## anatase (titanium(IV) oxide), -3% biaxial (110) strain at constant perpendicular cell length
PBEsol results
remark: without LO-TO splitting
highest optical phonon frequency at Γ: 690 cm⁻¹
observed: unstrained TiO2 (anatase, I41/amd): highest zone-centre phonon = 639 cm⁻¹ (powder, Raman)

## CoCuIn [P3m1], (0001)-plane biaxial strain: +1%
PBE results
theoretical energy band gap: 0.00 eV

## WMo6 [Fmmm], (010)-plane biaxial strain: -1%
EAM (force field) results
strain energy per atom: 4.734 meV atom⁻¹
mean in-plane stress σ∥ (positive = tensile): -4.917 GPa

## CoCuSi4 [R-3m], (0001)-plane biaxial strain: +4.5%
PBEsol results
electronic DOS in a window of about ±0.2 eV centered on the Fermi energy: 0.310 states/eV per atom
strain energy per atom: 41.24 meV atom⁻¹
mean in-plane stress σ∥ (positive = tensile): 10.60 GPa

## ordered TiSi0.75Ge0.25 [P2/m]
MACE-MPA-0 (machine-learned potential) results
remark: doubtful; without LO-TO splitting
highest optical phonon frequency at Γ: 370 cm⁻¹

## ordered W0.5Mo0.5S2, nanosheet, uniaxial strain εyy = +0.5%, y in-plane and ⊥ shortest lattice vector
GFN1-xTB (tight binding) results
strain energy per atom: 0.315 meV atom⁻¹
uniaxial stress as force per unit width (positive for tension): 0.585 N/m

## ZrAl2Pb [Pmm2]
LDA results
electronic DOS in a window of about ±0.2 eV centered on the Fermi energy: 0.469 states/eV per atom

## GaB3N2P2 [P3m1]
rev-vdW-DF2 results
volume per atom: 14.1 A^3/atom

## Ni3Pd [Cmmm], at p = 16 GPa
WC results
Fermi velocity averaged over the Fermi surface: 2.892 10⁵ m/s
spin polarization near the Fermi level: -57.00 %
largest single-site spin moment (m_max): 0.658 μ_B

## NbRuCo2 [P4/mmm]
PBE results
volume per atom: 12.9 A^3/atom

## Fe2CoPt [Cmcm]
PBEsol results
mass per unit volume: 12.45 g/cm³
⟨dNN⟩: 2.430 Å
cell length a: 5.695 Å
length of lattice vector b: 8.412 Å
c-axis lattice parameter: 4.073 Å
mean bond length between the Pt site and its 14 nearest neighbours: 2.697 Å

## Cu2CdSnO4 [P-3m1]
PBEsol results
cell length a: 3.412 Å
c-axis lattice parameter: 11.49 Å
mass per unit volume: 6.055 g/cm³
⟨dNN⟩: 1.899 Å
shortest O–neighbor distance in the first coordination shell: 1.752 Å
first-shell O bond distance (max.): 1.851 Å

## SiSSe [I2_12_12_1]
LDA results
volume per atom: 22.5 A^3/atom

## BaHfFe2Si2 [P4mm]
PBE results
volume per atom: 20.5 A^3/atom

## TiW [Pm-3m], +1.2% [111] uniaxial strain
EAM (force field) results
strain energy per atom: 2.291 meV atom⁻¹
σ_uniaxial (tensile > 0): 3.645 GPa

## CdSn2Se2Te [C2]
SCAN results
electronic DOS in a window of about ±0.4 eV centered on the Fermi energy: 0.117 states/eV per atom

## rock-salt scandium(III) nitride [Fm-3m], (001)-plane biaxial strain: +4.5%
LDA results
electronic DOS in a window of about ±0.2 eV centered on the Fermi energy: 0.029 states/eV per atom
strain energy per atom: 59.56 meV atom⁻¹
mean in-plane stress σ∥ (positive = tensile): 17.70 GPa

## W (wolfram) [Fm-3m]
rSCAN results
volume per atom: 16.3 A^3/atom
observed: W (Im-3m): volume = 15.85 Å³/atom (298 K, diffraction)

## MoSeTe, nanosheet, ε_biax = +1.2% in plane
PBE results
remark: without LO-TO splitting
highest optical phonon frequency at Γ: 312 cm⁻¹

## Y7AlN8 [Cm]
MACE-MPA-0+D3(BJ) (machine-learned potential) results
heat of formation: -1.64 eV atom⁻¹

## VMoCl4 [P2/m]
LDA results
remark: doubtful
volume per atom: 17.4 A^3/atom

## CoNi2Cu2 [R3m], at p = 15 GPa
LDA results
theoretical energy band gap: 0.00 eV

## ordered PtGe0.5Si0.5 [P4/mmm], at p = 4 GPa
PBE results
theoretical energy band gap: 0.00 eV

## rock-salt caesium iodide, (001)-plane biaxial strain: +1.5%
HSE06@PBE results
theoretical energy band gap: 4.86 eV
observed: unstrained CsI (phase not stated): band gap = 6.2 eV (Tl-activated, approximate)

## Hf2ZrC3 [I4/mmm], at the lattice parameters of Hf2TaC3
WC results
electronic DOS in a window of about ±0.2 eV centered on the Fermi energy: 0.133 states/eV per atom

## SnSiGe2 [P3m1], +3% biaxial strain in the (0001) plane
LDA results
theoretical energy band gap: 0.00 eV

## SnAs2S2Te2 [I-4m2]
MACE-MPA-0 (machine-learned potential) results
lowest zone-centre optic mode frequency (negative when imaginary): -252.1 cm⁻¹

## ordered GaAs0.4Sb0.6 [R3m], (0001)-plane biaxial strain: -1%
PBEsol results
strain energy per atom: 2.325 meV atom⁻¹
mean in-plane stress σ∥ (positive = tensile): -1.335 GPa

## CuAu-I Ga0.5Al0.5As
HSE03 results
theoretical smallest direct gap: 1.898 eV

## Pb3SnTe4 [P4/mmm], +2.4% biaxial (001) strain at constant perpendicular cell length
AM05 results
harmonic average of the effective mass of holes over crystal directions: 0.090 mₑ
mean in-plane stress σ∥ (positive = tensile): 2.616 GPa

## In7GaNSb7 [Cm]
PBE results
electronic DOS in a window of about ±0.4 eV centered on the Fermi energy: 0.167 states/eV per atom

## Sn4S3Se2Te3 [Pm], -3.6% uniaxial strain along [010], other dimensions held
PBE+D3(BJ) results
⟨dNN⟩: 2.718 Å
shortest Te–neighbor distance in the first coordination shell: 2.893 Å
first-shell Te bond distance (max.): 2.951 Å